Within r2SCAN-L, CCl3F3Si [C2/m] (remark: doubtful: it includes the strain energy of another functional's geometry) is found to have a formation energy from the elements of -1.4 eV atom⁻¹.

ZrPdGe [P-6m2] was studied in HSE06, where its mean density of states in a window of roughly ±0.2 eV centred on E_F equals 0.300 states/eV per atom, its average Fermi velocity equals 6.298 10⁵ m/s, its modulus of rigidity (Hill average) equals 70.71 GPa, its E_VRH equals 184.4 GPa, its energy relative to the Pnma phase equals 122.8 meV/atom and its Hill-averaged Poisson ratio equals 0.304.

CrFe3 [Pm-3m] was studied in WC (remark: doubtful), where its magnetic moment equals 0.5 μB per atom.

HSbTe2 [C2/m] was studied in ωB97X, where its calculated E_g^dir equals 5.236 eV and its median of the optical transition energies equals 7.740 eV.

Within HSE06, AlVO4 [I41/amd] is found to have a formation energy from the elements of -2.6 eV atom⁻¹.

Within OFR2, SiP [P63mc] is found to have a mean density of states in a window of roughly ±0.2 eV centred on E_F of 0.285 states/eV per atom and an average Fermi velocity of 7.737 10⁵ m/s.

Within SCAN, ScRh4Al3 [Pmmm] is found to have a mean density of states in a window of roughly ±0.2 eV centred on E_F of 0.257 states/eV per atom.

C22H18Cl2N2Pd [P-1] was studied in r2SCAN+D3(BJ), where its lowest optical phonon frequency at Γ (imaginary shown as negative) equals 48.79 1/cm.

Within r2SCAN, Au3In4 [C2/m] is found to have a formation energy from the elements of -0.3 eV atom⁻¹.

Within r2SCAN+D3(BJ), C40 TiSi2 [P6222] is found to have a volume per atom of 14 Å³/atom. In experiments on TiSi2 (Fddd), the volume is 14.14 Å³/atom (diffraction).

La3RuPb [Pm-3m] (in the La3RuSn lattice) was studied in AM05, where its mean density of states in a window of roughly ±0.2 eV centred on E_F equals 0.618 states/eV per atom.

Within r2SCAN, PuB12 [Fm-3m] ([001] axis strained uniaxially by +1%) is found to have a volume per atom of 8 Å³/atom.

CaLaAuCd [F-43m] was studied in PET-OMAD-S (machine-learned potential) (remark: without LO-TO splitting), where its highest-frequency Γ mode without LO–TO splitting equals 165 1/cm.

Au5Zn [P-62m] was studied in PBEsol, where its mean density of states in a window of roughly ±0.2 eV centred on E_F equals 0.279 states/eV per atom.

Within r2SCAN, TaMoCN [P3m1] (P3m1 order with 19% unlike pairs) is found to have a volume per atom of 11 Å³/atom.

Within WC, Zn2La3YO8 [Amm2] (remark: doubtful: it includes the strain energy of another functional's geometry) is found to have a formation energy from the elements of -3.0 eV atom⁻¹.